r²SCAN+rVV10 predicts that Cu1 Pt1 Sb2 Sr2 in P-6m2 has a rigidity modulus of 32 GPa and an elastic modulus of 83 GPa.
DFT-r2SCAN gives the (111) face of Ti1 W7 in P4/mmm a surface energy per unit area of 3.81 J/m^2.
HSE06 with spin-orbit coupling where it matters, at 300 K predicts that wurtsalt ZnZrN2 has an n-type DOS effective mass m_d* at the HSE06 level of 8.97 m0.
r²SCAN+rVV10 predicts that As4 Si1 Sn1 Zn2 in I-42m has a magnetization M of 0.00 Bohr magnetons per atom.
r²SCAN+U+rVV10 predicts that Mg3NiO4 in I4/mmm has a V/N of 9.2 Å^3/atom.
DFT-r2SCAN predicts that O9 Rb2 Si4 in P6_3/m has a ΔE_f of -2.85 eV/atom. In experiments on O9 Rb2 Si4 (phase not stated), the formation enthalpy is -1030 kcal/mol (298 K).
r²SCAN+rVV10 gives Al1 F6 Mg1 N1 O1 in Ima2 a ρ of 2.65 g/cm³, an E_hull (compound itself excluded from the hull) of 11 meV/atom and a cohesive energy per atom of 4.72 eV/atom.
r²SCAN+D4 gives PbBi3 in R-3m a computed energy band gap of 0.00 eV.
DFT-r2SCAN gives As1 Ge1 O6 Y1 in P312 a ΔE_f of -2.31 eV/atom.
DFT-r2SCAN gives Ga4 Ge12 K4 Si7 in P-43n a V/N of 22.2 Å^3/atom.
DFT-r2SCAN predicts that MgTiWO6 in R3 has a largest squared coupling factor of the longitudinal thickness mode of 33.6 %, a maximum longitudinal piezoelectric strain coefficient of 61.3 pC/N, a maximum longitudinal piezoelectric stress coefficient of 4.89 C m⁻², a max. clamped-film piezoelectric constant e31,f of 5.40 C m⁻², a piezoelectric voltage coefficient g_33 along the direction of its maximum of 102.0 mV m/N and a maximum energy harvesting figure of merit e31,f²/ε of 62.7 GPa.
DFT-r2SCAN predicts that the (210) face of O5 V1 Y2 in Pnma has a valence band maximum below the vacuum level of 4.05 eV.
DFT-HSE06 predicts that Cd1 K2 S2 Se1 Sn1 Te1 in Cm has a computed energy band gap of 2.74 eV.
Boltzmann equation in r²SCAN predicts that Be1 Cs2 Sn1 Te4 in C2/c (temperature: 300) has a direction-averaged lattice contribution to the thermal conductivity at 300 K from Boltzmann transport theory at the r2SCAN level of 0.32 W/m-K, a minimum over directions of the lattice thermal conductivity κ_l at 300 K from r2SCAN Boltzmann transport of 0.21 W/m-K, a ratio of largest to smallest principal lattice thermal conductivity at 300 K from the phonon Boltzmann equation at the r²SCAN level of 1.89, an average frequency-normalised phonon linewidth at 300 K (Boltzmann transport, r2SCAN) of 4.29 % and a Wigner coherence term as a fraction of the total lattice thermal conductivity at 300 K (r2SCAN, Boltzmann transport) of 31.08 %.
a photodiode's simulation (drift-diffusion, with HSE06's gap and AMSET on r²SCAN's bands) predicts that Ir1 P1 Se1 in P2_13 (wavelength: 430, thickness: 400, diameter: 20, bias: 0.8, gap: HSE06, bands: semilocal) has a photodiode 3 dB bandwidth of 24.67 GHz, a photodiode quantum efficiency (QE) at 430 nm of 87 %, a bandwidth-efficiency product (BEP) of 21.46 GHz and a saturation photocurrent per unit area of 10522.7 A/cm².
DFT-r2SCAN gives B1 Y1 in R-3m a relative spread of the superconducting gap over the Fermi surface (r2SCAN, with any SOC correction) of 86 %, a clean-limit London penetration depth (r2SCAN, with any spin-orbit correction) of 61 nm, a clean-limit coherence length (r2SCAN, with any SOC correction) of 69 nm, a r2SCAN λ⟨ω²⟩ with spin-orbit correction where applied of 554 meV² and a logarithmically averaged phonon energy ħω_log of 19.9 meV.
DFT-r2SCAN predicts that the (201) surface of LuMgAu2Sn2 in P-4m2 has a surface energy per unit area of 1.17 J/m^2.
HSE06+D3 gives CuC2H6SeCl in P2_1/c a magnetization M of 0.00 Bohr magnetons per atom.
DFT-r2SCAN predicts that the (010) face of Se4 Zr3 in Cmmm has a surface energy per unit area of 0.42 J/m^2.
DFT-r2SCAN gives half-Heusler ZrPdPb in F-43m a V/N of 22.2 Å^3/atom.
DFT-r2SCAN predicts that the (001) face of Os1 P2 Rh1 Sr1 in I-4m2 has a surface energy per unit area of 0.80 J/m^2.
DFT-r2SCAN predicts that CoSn-type iron monostannide has a rigidity modulus of 52 GPa and an elastic modulus of 133 GPa.
r²SCAN+rVV10 predicts that beryllium dichloride in P4_2/nmc has a V/N of 20.0 Å^3/atom. When BeCl2 (Ibam) is measured, the volume is 22.58 Å³/atom (diffraction).
DFT-r2SCAN predicts that Cu2 In1 Sc2 in P4/mbm has a magnetization M of 0.00 Bohr magnetons per atom.
DFT-HSE06 predicts that Cs2 N4 O3 in Pmc2_1 has a computed E_g (direct) of 3.85 eV and a computed energy gap including spin-orbit interaction of 3.75 eV.
r²SCAN+rVV10 gives Sb1 Te2 Zn3 in P3m1 a current spin polarization P (majority minus minority) of 0.00 %, a root-mean-square band velocity at E_F of 5.28 10⁵ m/s, a min. plasma freq. over all directions of 1.92 eV, a ρλ product of 34.6 10⁻¹⁶ Ω m², a minimum ρλ over the transport axes of 27.4 10⁻¹⁶ Ω m² and a (ρλ)_max (worst axis) of 72.4 10⁻¹⁶ Ω m².
DFT-r2SCAN gives Li2 Ni3 O6 Si1 in C2/m a V/N of 8.4 Å^3/atom.
a learned potential, Reuss's bound at 300 K, on a structure that the potential relaxed and DFT didn't gives phosphoryl nitride in P4_1 a bulk modulus in the Reuss approximation at 300 K computed with a machine-learned force field of 45.5 GPa. Experiment gives PON (cristobalite-type, I-42d) a bulk modulus of 80 GPa (298 K, rough Birch-Murnaghan fit to all P-V data, including above the 12-20 GPa transition, synchrotron X-ray diffraction compression).
r²SCAN+U predicts that Cs2MnO3 in Cmcm (remark: the magnetic order is undecided) has a highest magnetic moment on any atom of 2.50 μB, a μ_0M of 0.26 T and a ferromagnetic stabilization energy relative to the lowest competing magnetic order of 0.1 meV per magnetic atom.
r²SCAN, from the Fermi surface gives N1 S1 Sc2 in R-3m a ⟨ħω_p⟩ of 4.32 eV.
Boltzmann equation in PET-MAD, on a structure that the potential relaxed and DFT didn't predicts that Ag1 Cs1 P2 Si1 in Cmme (temperature: 300) has an average lattice thermal conductivity at 300 K from the Boltzmann transport equation with a machine-learned potential of 2.14 W/m-K, a κ_ph at 300 K along the most thermally conductive direction, from the BTE using a machine learning potential (MLP) of 4.12 W/m-K, a lattice thermal conductivity along the least conductive direction at 300 K (BTE, machine-learned potential) of 0.70 W/m-K, a MLIP-based Boltzmann-transport lattice thermal conductivity anisotropy (highest/lowest direction) at 300 K of 5.88, an average isotopically pure lattice thermal conductivity at 300 K (BTE, machine-learning potential) of 2.16 W/m-K and a phonon ⟨Γ/ω⟩ at 300 K (MLIP, BTE) of 2.20 %.
DFT-r2SCAN predicts that the (015) face of silicon dioxide in Immm has a work function φ of 6.15 eV. As measured, SiO2 (phase not stated) has a work function of 5 eV.